Simulation summary

With r2SCANh+SOC, we obtain for Pb3CdS2Se2 in R3m (-1.5% uniaxial strain along [11-20]) a volume of 26.0 Å³ per atom.
With HSEsol, we obtain for the tantalum nickel silicide TaNi2Si2 in I4/mmm, No. 139 a volume of 12.3 Å³ per atom.
With PBEsol, we obtain for the magnesium tin selenide Mg2SnSe4 in I-42m, No. 121 a volume of 28.2 Å³ per atom.
With r2SCAN, we obtain for BaAsPN4 in Cc, No. 9 a volume of 14.4 Å³ per atom.
Experiment gives CoTe2 (Pnnm) a volume of 21.60 Å³/atom (diffraction). Calculations on cobalt ditelluride (CoTe2) in Pa-3, No. 205 with PET-OMat-S (machine-learned potential) yield a volume of 21.1 Å³ per atom.
Calculations on HfSnTe4 in C2/m with rVV10 yield a volume of 32.7 Å³ per atom.
Calculations on the calcium aluminum selenide Ca2Al2Se5 in P-3m1, No. 164 with PBEsol+D3(BJ) yield a volume of 24.4 Å³ per atom.
Calculations on titanium aluminide (TiAl) in Fd-3m, No. 227 with PBEsol yield a volume of 16.0 Å³ per atom.